Measurements on LuPO4 (I41/amd) find a thermal conductivity of 11.97 W/(m K) (polycrystal, 98% dense, 293 K, from thermal diffusivity and specific heat). Within r²SCAN, zircon-type lutetium(III) phosphate is found to have a lowest optical phonon at the zone centre (negative if imaginary) of 119.8 cm⁻¹, a mean lattice thermal conductivity at 300 K of 15.53 W/(m K), a lattice thermal conductivity across the c axis at 300 K of 14.19 W/(m K), a lattice thermal conductivity along the c axis at 300 K of 18.21 W/(m K) and a mean lattice thermal conductivity at 300 K with a single isotope of each element of 15.55 W/(m K).

Within rSCAN, tetragonal HfCo2Ag (space group P4/mmm, #123) is found to have a density of states within about 0.4 eV of the Fermi level of 0.461 states/eV per atom, a spin polarisation near the Fermi level of -69.16 % and a largest spin moment on one atom of 0.780 μB.

cubic Hf3Si (space group Pm-3m, #221) was studied in PBEsol, where its electron-phonon coupling constant λ equals 0.782 and its electrons' mean free path at 300 K equals 3.102 nm.

Within PET-OMat-S (machine-learned potential), monoclinic ordered Si0.5Sn0.5 (space group Cm, #8) is found to have a volume of 28 Å³ per atom.

monoclinic In4NP2As (space group Cm, #8) was studied in r²SCAN, where its volume equals 23 Å³ per atom.

Fe2BiSbO8 (space group Immm) was studied in r²SCAN (remark: not the ground state), where its formation energy equals -1.4 eV per atom.

Ba2Sr2AsSbI2 (space group P2/m) was studied in PBEsol, where its shear modulus (Hill average) equals 14.54 GPa, its Young's modulus (Hill average) equals 36.59 GPa, its Poisson's ratio (Hill average) equals 0.259, its longitudinal speed of sound in a polycrystal equals 3.078 km/s and its transverse speed of sound in a polycrystal equals 1.756 km/s.

Within PBEsol, Ga2AlAs3 (space group P3m1) (at 2 GPa) (remark: doubtful: two programs disagree under PBEsol) is found to have a lattice thermal conductivity along the c axis at 300 K of 28.52 W/(m K).

monoclinic Sr2PdIn3 (space group Cm, #8) was studied in PBEsol, where its resistivity at 300 K equals 31 μΩ cm.

trigonal SnCdZnO3 (space group P-3m1, #164) was studied in r²SCAN, where its volume equals 13 Å³ per atom.

Within MACE-MPA-0 (machine-learned potential), trigonal PbAl2Si2O8 (space group P-3, #147) is found to have an elastic constant C44 of 26.70 GPa, a Poisson's ratio (Hill average) of 0.311, a longitudinal speed of sound in a polycrystal of 5.856 km/s, a transverse speed of sound in a polycrystal of 3.066 km/s and an elastic Debye temperature of 420.0 K.

Within r2SCAN+rVV10, TaWSe2Te2 (space group P3m1) (-0.5% biaxial strain in the (0001) plane) is found to have a lowest optical phonon at the zone centre (negative if imaginary) of 19.35 cm⁻¹.

Within r²SCAN, orthorhombic Hf3CO2 (space group Immm, #71) is found to have a density of states within about 0.2 eV of the Fermi level of 0.274 states/eV per atom.

tetragonal TaPt2Cu (space group I4/mmm, #139) was studied in HISS, where its computed band gap equals 0.0 eV.

hexagonal TiNi2Si (space group P63/mmc, #194) was studied in r²SCAN, where its resistivity from phonons at 300 K (in the basal plane) equals 30.60 μΩ cm, its resistivity from phonons at 300 K (along c) equals 82.13 μΩ cm, its electron-phonon coupling constant λ equals 0.407 and its electrons' mean free path at 300 K equals 6.520 nm.

Within rVV10, monoclinic YClI2 (space group C2/m, #12) is found to have a formation energy of -2.0 eV per atom.

Within r²SCAN, monoclinic Pb2Sn2HgS5 (space group Cm, #8) (+1.5% biaxial strain in the (010) plane, other dimensions held) (remark: without LO-TO splitting) is found to have a highest zone-center phonon frequency of 326 cm⁻¹.

Within PBEsol, tetragonal Sc2PdAu (space group P4/mmm, #123) is found to have a lowest optical phonon at the zone centre (negative if imaginary) of 71.97 cm⁻¹, a resistivity from phonons at 300 K (in the basal plane) of 24.63 μΩ cm, a resistivity from phonons at 300 K (along c) of 24.16 μΩ cm, an electron-phonon coupling constant λ of 0.637 and an electrons' mean free path at 300 K of 3.644 nm.

Within r²SCAN, trigonal ordered Mg0.375Zn0.625O (space group P3m1, #156) is found to have a lattice constant a of 3.254 Å, a lattice constant c of 20.61 Å, a density of 4.638 g/cm³ and a mean distance to the nearest neighbour of 1.970 Å.

Within PBEsol, Co6ZnGaSn4 (space group P6/mmm) is found to have a formation energy of -0.1 eV per atom.

As measured, SiC (3C, F-43m) at ambient pressure has a smallest direct gap of 5.8 eV (X5v-X1c critical point transition, assigned with band calculation, reflectivity). Within GFN1-xTB (tight binding), orthorhombic SiC (carborundum) (space group Pnnm, #58) (at 9 GPa) is found to have a computed smallest direct gap of 1.925 eV.

ZrZnAg (space group P4/nmm) was studied in HSE06, where its formation energy equals -0.1 eV per atom.

Within HSE06+D3(BJ), monoclinic In2BiSbSe4Te2 (space group Cm, #8) is found to have a volume of 27 Å³ per atom.

rhombohedral Ti3VO6 (space group R3, #146) was studied in r²SCAN, where its formation energy equals -3.1 eV per atom.